Fe3GaTl2 [#123] | PBEsol | Debye temperature from elastic constants: 209.5 K
C8H16N2O8S2 [#2] | rVV10 | calculated band-gap energy: 3.14 eV
C12H12N2S2 [#2], pressure: 3 GPa | rVV10 | calculated band-gap energy: 2.04 eV
Ni3GeSe4 [#25] | PBEsol+DMFT | calculated band-gap energy: 0.00 eV
HfTa2VC3 [#160], biaxial ε∥ = +1%, (0001) plane | BEEF-vdW | density of states within about 0.2 eV of the Fermi energy: 0.759 states/eV per atom | E_strain: 2.716 meV per atom | direction-averaged in-plane stress σip (positive for tension): 3.727 GPa
LuAu2 [#191], uniaxially strained by +1.2% along [0001] | PBEsol | mean atomic volume: 20.1 Å³/atom
Zr2Cu3AgGe4 [#21] | r2SCAN | calculated density: 7.940 g/cm³ | mean nearest-neighbour distance: 2.523 angstrom | unit cell dimension a: 5.447 angstrom | b-axis lattice constant: 10.89 angstrom | unit-cell parameter c: 5.437 angstrom | mean distance between the germanium site and the 5 closest atoms: 2.445 angstrom
SmS2 (samarium disulfide) [#14] | rVV10 | mean atomic volume: 22.0 Å³/atom
Ta4Al [#69] | LDA | calculated band-gap energy: 0.00 eV
WNbRe2Te8 [#44] | r2SCAN+rVV10 | E_form: -0.08 eV atom⁻¹
H4CuO2Cl2 [Pmna], at 2.5 GPa | r2SCAN+D3(BJ) | largest Cl–ligand distance in the first coordination shell: 2.290 angstrom | volumetric strain: -7.893 %
SbS [#164] | HISS+SOC (remark: doubtful: the k-points may have missed a band edge, or a crossing of bands) | calculated minimum vertical band gap: 0.160 eV
Y2Zr2Se7 [#12] | SCAN0 | calculated band-gap energy: 2.79 eV
Hf3Zr2RuN6 [#156] | HISS | density of states within about 0.4 eV of the Fermi energy: 0.210 states/eV per atom
Pt2PdFe9 [P4/mmm], -1.5% uniaxial strain along [001] | PET-OMat-S (machine-learned potential) | E_strain: 0.156 meV per atom | uniaxial stress σ (positive in tension): -0.298 GPa
CuH [P63mc], -2.4% biaxial strain in the (0001) plane | TPSS | electron effective mass m*: 0.50 m_0
Cu7Tl [#225] | PET-OMAD-S (machine-learned potential) | longitudinal wave velocity of the polycrystalline aggregate: 4.410 km s⁻¹ | polycrystalline shear wave velocity: 2.100 km s⁻¹ | Debye temperature from elastic constants: 300.4 K
C8H7BrO2 [#2], pressure: 4 GPa | r2SCAN+D4 | mean atomic volume: 8.7 Å³/atom [measured: C8H7BrO2 (P-1) at ambient pressure: volume = 10.70 Å³/atom (173 K, diffraction)]
As2InSe4Cl [#12] | r2SCAN | G_Hill: 15.19 GPa | modulus of elasticity (Hill average): 38.97 GPa | Poisson's ratio (Voigt–Reuss–Hill average): 0.283 | longitudinal wave velocity of the polycrystalline aggregate: 3.161 km s⁻¹ | polycrystalline shear wave velocity: 1.739 km s⁻¹
HfZrCN [#99] | r2SCAN | mean atomic volume: 12.3 Å³/atom
Ti3SiC4 [P-6m2] | GFN1-xTB (tight binding) (remark: without LO-TO splitting) | highest phonon wavenumber at q = 0 (without LO–TO splitting): 684 cm-1
BeAl2P2 [#194] | r2SCAN+D3(BJ) | density of states within about 0.2 eV of the Fermi energy: 0.071 states/eV per atom
Co2Ni12CuAg [Cmmm] | r2SCAN | density of states within about 0.4 eV of the Fermi energy: 1.054 states/eV per atom | near-EF spin polarization: -72.65 % | maximum local spin moment: 2.047 Bohr magnetons
Ru2Si [#225] | PBEsol | E_form: -0.10 eV atom⁻¹
V2AlC (vanadium aluminum carbide) [#160] | PBEsol | E_form: -0.54 eV atom⁻¹ [measured: V2AlC (P63/mmc): formation enthalpy = -188 kJ/mol, or -0.488 eV per atom (give or take 0.037, at 298 K, from a reaction's equilibrium temperature)]
V4AuAlSi2 [P-6m2] | PBEsol | mean atomic volume: 15.0 Å³/atom
InScPt2Ga2 [#164], pressure: 7.5 GPa | PBEsol | density of states within about 0.2 eV of the Fermi energy: 0.425 states/eV per atom
LaYTi2O6 [#123] | MACE-MPA-0 (machine-learned potential) | incompressibility: 210 GPa
PuSb [P4/mmm] | HSE06 | density of states within about 0.2 eV of the Fermi energy: 0.861 states/eV per atom | near-EF spin polarization: 53.89 % | maximum local spin moment: 5.164 Bohr magnetons [measured: PuSb (NaCl type, Fm-3m): ordered moment = 0.75 μB (for Pu, ferromagnetic phase)]
Cd3NbAu4 [P4/mmm], on the lattice of Mg3NbAu4 | r2SCAN | density of states within about 0.2 eV of the Fermi energy: 0.376 states/eV per atom
MnSnSb2O8 [#65] | r2SCAN (remark: not the ground state) | mean atomic volume: 11.9 Å³/atom
Mg2TaN3 [#15], uniaxially strained by +1.5% along [010] | r2SCAN | hole effective mass mh* harmonically averaged over directions: 0.608 m_0 | E_strain: 0.975 meV per atom | uniaxial stress σ (positive in tension): 1.838 GPa